First-principles data

vacancy-ordered double perovskite Rb2ZrI6 by HSE06 -> calculated least direct gap 2.54 eV
ZrSiO4 [I41/amd] by HSE06 -> calculated least direct gap 6.73 eV
orthorhombic PbCl2 by r²SCAN+rVV10 -> calculated least direct gap 4.38 eV; vs observed: band gap 4.88 eV (orthorhombic, 298 K)
LiMgBN2 [P4/nmm] by HSE06+D3 -> calculated least direct gap 2.87 eV, density 1.81 g/cm³, energy above competing phases 219 meV/atom; vs observed: LiMgBN2 (tetragonal): density 1.81 g/cm³ (X-ray density)
ScOBr [P4/nmm] by HSE06+D3 -> calculated least direct gap 3.60 eV, density 3.43 g/cm³, energy above competing phases 204 meV/atom
LiSiBO4 [Pc] by r2SCAN -> calculated least direct gap 7.26 eV
LuAlO3 [R3c] by r²SCAN+rVV10 -> calculated least direct gap 6.05 eV
TaON [Pnma] by r2SCAN -> calculated least direct gap 0.46 eV; vs observed: TaON (C2/m): smallest direct gap 2.59 eV (powder, optical)
K2SiCl6 [Fm-3m] by r²SCAN+rVV10 -> calculated least direct gap 3.41 eV
Cs2SnCl4 [Aea2] by HSE06 -> calculated least direct gap 3.54 eV
Lu3SbS6 [C2/c] by r²SCAN+rVV10 -> calculated least direct gap 1.77 eV
BaAl2S4 [Cccm] by HSE06 -> calculated least direct gap 4.82 eV; vs observed: BaAl2S4 (cubic, Pa-3): band gap 4.1 eV
Li2PbMoO6 [R3] by HSE06 -> calculated least direct gap 2.79 eV
CaMg2F6 [P-31m] by HSE06 -> calculated least direct gap 9.57 eV, density 2.96 g/cm³
InGaS3 [P-3m1] by HSE06+D3 -> calculated least direct gap 1.69 eV, density 4.33 g/cm³, energy above competing phases 37 meV/atom; vs observed: InGaS3 (P61): band gap 2.73 eV (imaging spectroscopic ellipsometry)
Cs2BaMg2(CO3)4 [P-3m1] by HSE06+D3 -> calculated least direct gap 5.61 eV, density 3.99 g/cm³, energy above competing phases 30 meV/atom
Li2Ca2O3 [Immm] by r2SCAN -> calculated least direct gap 4.83 eV
PbSnGe2S4 [Pm] by HSE06 -> calculated least direct gap 1.72 eV
Cu2Zn2O3 [C2] by HSE06 -> calculated least direct gap 2.68 eV
Tl3GaS3 [P-1] by HSE06 -> calculated least direct gap 1.98 eV
TlScS2 [P63/mmc] by HSE06 -> calculated least direct gap 2.64 eV
Pt2O3Cl2 [I41] by HSE06 -> calculated least direct gap 2.18 eV
ordered Na0.2Li0.8H [R-3m] by HSE06 -> calculated least direct gap 4.51 eV
Na2PbF6 [P-31m] by HSE06 -> calculated least direct gap 5.51 eV
RaCuN [Cmcm] by HSE06 -> calculated least direct gap 0.15 eV
Nb2Mo3O13Cl2 [Pm] by HSE06 -> calculated least direct gap 2.97 eV
LiClO2 [P42/ncm] by r²SCAN+rVV10 -> calculated least direct gap 2.95 eV
BaBe2O3 [Fddd] by HSE06 -> calculated least direct gap 5.74 eV
half-Heusler TiCoSb [F-43m] by HSE06 -> calculated least direct gap 2.42 eV
CsAs4O6F [P6/mmm] by HSE06 -> calculated least direct gap 4.90 eV
1T-ZrS2 by r2SCAN -> calculated least direct gap 2.00 eV
TaOCl2 [C2/m] by HSE06+D3 -> calculated least direct gap 1.92 eV, density 5.73 g/cm³, energy above competing phases -14 meV/atom